DFT results

WMo2S4Se2 (space group Cm), -1.5% axial strain in the [010] direction / PBE+D3(BJ) / lattice constant a: 12.46 Å / lattice constant b: 3.150 Å / lattice constant c: 9.627 Å / density: 6.805 g/cm³ / mean distance to the nearest neighbour: 2.423 Å / shortest distance from Mo to its first shell of neighbours: 2.387 Å
HfZr3O8 (space group P-4m2), (110) biaxial strain, ε = +1.6% / PBEsol / lattice constant a: 3.597 Å / lattice constant c: 10.50 Å / density: 7.092 g/cm³ / mean distance to the nearest neighbour: 2.071 Å / shortest distance from Zr to its first shell of neighbours: 2.072 Å / longest distance from Zr to its first shell of neighbours: 2.073 Å
open-framework Si (Si24) / PBE / lattice constant a: 3.857 Å / lattice constant b: 10.76 Å / lattice constant c: 12.76 Å / density: 2.113 g/cm³ / mean distance to the nearest neighbour: 2.356 Å / shortest distance from Si to its first shell of neighbours: 2.351 Å; vs experimental value: a = 3.818, b = 10.692, c = 12.637 Å (powder X-ray diffraction, on the paper's own axes), density = 2.163 g/cm³ (Si24)
B2 CsCl, (111) biaxial strain, ε = +1% / PBEsol / lattice constant a: 4.080 Å / density: 4.117 g/cm³ / mean distance to the nearest neighbour: 3.492 Å / shortest distance from Cl to its first shell of neighbours: 3.492 Å / longest distance from Cl to its first shell of neighbours: 3.547 Å / strain normal to the (111) plane: -0.760 %; vs experimental value: unstrained CsCl (CsCl type, Pm-3m): a = 4.123 Å (298 K), density = 3.99 g/cm³ (293 K, X-ray density)